P substituting for S (site 2 of 4) in WMoS2Se2 (Pm) (1 in 8) was studied in r2SCAN+D3(BJ), where its lattice constant a equals 5.623 Å, its lattice constant b equals 3.247 Å, its lattice constant c equals 12.54 Å, its mean distance from the doped site to its 3 nearest neighbours equals 2.409 Å and its change in volume per atom equals -0.647 %.
Lead replacing tin (Pb(Sn)) in MnCoSn₂ (No. 225) (6.25% Pb doping) was studied in vdW-DF (remark: not the ground state), where its density of states within about 0.4 eV of the Fermi level equals 1.123 states/eV per atom, its spin polarisation near the Fermi level equals -43.21 %, its net spin moment of the cell equals 23.05 μB and its largest spin moment on one atom equals 2.804 μB.
Within r2SCAN, the (111) surface of δ-TiH2 (Fm-3m) (7.7 Å film) (remark: doubtful: it includes the strain energy of another functional's geometry) is found to have a surface energy of 1.37 J/m².
Within PBEsol+D3(BJ), AlBN₂ (No. 160) (remark: doubtful: it includes the strain energy of another functional's geometry) is found to have a formation energy of -1.13 eV per atom.
Within LDA, S substituting for P (next to 3 Ga and 1 In) in InGa5P3As3 (Pm) (1 in 6) (remark: doubtful: it includes the strain energy of another functional's geometry) is found to have a substitution energy of -0.07 eV.
Within PBEsol, Si5CGe4 (R3m) is found to have a lowest optical phonon at the zone centre (negative if imaginary) of 60.40 cm⁻¹.
Within PET-OMAD-S (machine-learned potential), Y₃In₃AlGaN₈ (No. 8) is found to have a volume of 12.3 Å³ per atom.
Within PBE, the (010) AuCuIn₈ surface (No. 21) (17.9 Å thick film) is found to have a surface energy of 0.36 J/m².
Within PBE, Ta substituting for Ti (site 3 of 3) in HfTi3Si2Ge2 (Pm) (8.33% Ta) is found to have a lattice constant a of 5.170 Å, a lattice constant b of 3.693 Å, a lattice constant c of 7.273 Å, a mean distance from the doped site to its 7 nearest neighbours of 2.745 Å and a change in volume per atom of 0.045 %.
Within PBE, ScBiFe₂O₆ (No. 146) (remark: not the ground state) is found to have a lattice constant a of 5.445 Å and a lattice constant c of 14.37 Å.
P substituting for C (site 6 of 6) in MoSi5C6 (Cm) (1 in 18) was studied in GFN1-xTB (tight binding), where its density of states within about 0.4 eV of the Fermi level equals 0.171 states/eV per atom.
Within PBEsol, the (110) anatase-type zirconia surface (7.0 Å thick film) is found to have an ionization energy of 5.83 eV.
Within LDA, a sheet of PtSnMoSe6 (R3) (1 layer) is found to have a hole mass (harmonic mean over directions) of 0.454 m_e.
Ta₂WN₃ (No. 155) was studied in r2SCAN (remark: doubtful: it includes the strain energy of another functional's geometry), where its formation energy equals -0.98 eV per atom.
Within r2SCAN+D3(BJ), chlorine replacing tellurium (Cl(Te)) in ordered HfSSe₀.₅Te₀.₅ (No. 156) (substituted fraction x = 1/4) is found to have a lattice constant a of 3.706 Å, a lattice constant c of 12.43 Å, a mean distance from the doped site to its 3 nearest neighbours of 2.644 Å and a change in volume per atom of -1.756 %.
Within PBEsol, AlNbO4 (Pbcn) is found to have a formation energy of -2.88 eV per atom.
Sodium replacing lithium (Na(Li)) in LiGeTaO₅ (No. 15) (substituted fraction x = 1/4) was studied in HSE06@PBE, where its calculated widest gap near the Fermi level equals 5.747 eV and its calculated gap between filled and empty levels equals 5.747 eV.
the (112̄0) ordered AlP₀.₆As₀.₄ surface (No. 160) (7.9 Å thick film) was studied in PBEsol, where its ionization energy equals 5.60 eV.
Within LDA, the (0001) surface of corundum-type Ti2O3 (R-3c) (4.7 Å film) is found to have a work function of 3.63 eV. Experimentally, Ti2O3 (R-3c) has a work function of 3.9 eV (single crystal, (10-12) face, UHV cleaved).
A 2D sheet of HfSSe (No. 156) (2-layer) was studied in PBE+D3(BJ), where its electron affinity equals 5.04 eV.
the (112̄0) ZnAl₃C₃ surface (No. 160) (8.4 Å thick film) was studied in PET-OMat-S (machine-learned potential), where its surface energy equals 1.71 J/m².
Within PBEsol, YCu (Pm-3m) is found to have a lattice constant a of 3.426 Å. Experimentally, it has a = 3.477 Å (300 K).
Indium replacing arsenic (In(As)) in Sr₂CuAsO₆ (No. 225) (substituted fraction x = 1/4) was studied in PBE (remark: doubtful: it includes the strain energy of another functional's geometry), where its substitution energy equals 1.35 eV.
Within LDA, MgCd₃Zn₂S₆ (No. 156) is found to have a calculated widest gap near the Fermi level of 1.073 eV and a calculated gap between filled and empty levels of 1.073 eV.